DFT results

Compound & Symmetry & System & Functional & Remark & Result & lab value \\
\hline
Mg₄AgPd₃Sb₄ & P4̄3m & - & PBEsol & doubtful & formation energy referenced to the F4̄3m phases of MgPdSb and MgAgSb -5.735 meV atom⁻¹ & - \\
wurtzite BeTe & P63mc & - & PBE+D3(BJ) & - & calculated direct band gap 2.862 eV & BeTe (F-43m): smallest direct gap 4.1 eV (298 K) \\
hexagonal zinc telluride & P6₃mc & +2.4% uniaxial strain along [0001] & PET-OMAD-S+D3(BJ) (machine-learned potential) & - & mean atomic volume 27.3 Å^3/atom & unstrained ZnTe (P63mc): volume 27.59 Å³/atom (diffraction) \\
scheelite-type barium tungsten oxide & - & - & PET-OMAD-S (machine-learned potential) & - & elastic tensor component C44 26.23 GPa; Poisson's ratio (Voigt–Reuss–Hill average) 0.321; v_L (polycrystal) 3.797 km s⁻¹; v_t (polycrystal) 1.950 km s⁻¹; θ_D from elastic constants 255.2 K & - \\
rock-salt CdTe & Fm-3m & - & HSE03 & - & calculated E_gap 0.00 eV & CdTe (phase not stated): band gap 1.5 eV (rounded value) \\
β-MgPd₃ & - & - & r2SCAN & - & mean atomic volume 15.2 Å^3/atom & - \\
2H-SiC & P63mc & +1% biaxial strain in the (0001) plane & PBEsol on HSE06 bands + spin-orbit coupling & - & directionally averaged electron mobility at 300 K 1470 cm2/V·s; electron mobility (strain-plane average, 300 K) 1213 cm2/V·s; μ_e at 300 K (⊥ strained plane) 1985 cm2/V·s; direction-averaged hole drift mobility at 300 K 138.8 cm2/V·s; mean μ_p within the strained plane at T = 300 K 114.8 cm2/V·s; μ_h (300 K, perpendicular to the strained plane) 186.8 cm2/V·s & SiC (4H, P63mc): electron mobility 1000 cm²/(V s) (298 K, undoped); unstrained SiC (6-layer polytype, P63mc): hole mobility 90 cm²/(V s) (300 K, handbook's upper value for pure samples) \\
D022 vanadium trialuminide & I4/mmm & -0.8% uniaxial strain along [110] & r2SCAN & - & lowest zone-center optical phonon frequency (negative if imaginary) 230.1 cm-1 & - \\
CuAu-ordered Ga2PAs & P-4m2 & - & r2SCAN & - & calculated E_gap 1.55 eV & Ga2PAs (alloy, F-43m): band gap 2.0 eV (300 K) \\
4H-ZnS & P63mc & - & HSE06 & - & calculated direct band gap 3.508 eV & band gap 3.85 eV (4H) \\
body-centered cubic columbium & - & -0.75% biaxial strain in the (001) plane & PBEsol & - & D(E) averaged from about 0.2 eV below to about 0.2 eV above E_F 1.484 states/eV per atom; average v_F 5.712 10⁵ m/s; direction-averaged Drude plasma frequency 9.439 eV; unscreened plasma energy in the basal plane 9.478 eV; c-axis Drude plasma frequency 9.362 eV; direction-averaged resistivity scaling figure of merit (ρ_0λ) 3.825 10⁻¹⁶ Ω m² & unstrained Nb (Im-3m): plasma energy 7.21 eV (from infrared Drude fit, optical), plasma energy 7.91 eV (from infrared Drude fit, optical), product of resistivity and mean free path 3.72 10⁻¹⁶ Ω m² (the material constant of Mayadas et al.) \\
CoCuAl2 & Fm-3m & - & PBEsol & - & D(E) averaged from about 0.2 eV below to about 0.2 eV above E_F 0.514 states/eV per atom; average v_F 5.559 10⁵ m/s; modulus of rigidity (Hill average) 70.18 GPa; Hill-averaged Young's modulus 183.9 GPa; elastic tensor component C11 202.9 GPa; elastic tensor component C12 141.1 GPa & - \\
CaZn₂As₂ & P3̄m1 & at 2 GPa & PBE & - & reciprocal of the direction-averaged inverse hole effective mass 0.151 m0 & - \\
RhCuAl2 & P4/mmm & - & PET-OMAD-S (machine-learned potential) & - & mean atomic volume 13.0 Å^3/atom & - \\
B2 MgAg & Pm-3m & at 15 GPa & r2SCAN & without LO-TO splitting & ω_max(Γ) 268 cm-1 & - \\
antifluorite sodium monoxide & - & - & PBE & - & B_0 45 GPa & bulk modulus 55.6 GPa (synchrotron powder X-ray diffraction in a diamond anvil cell) \\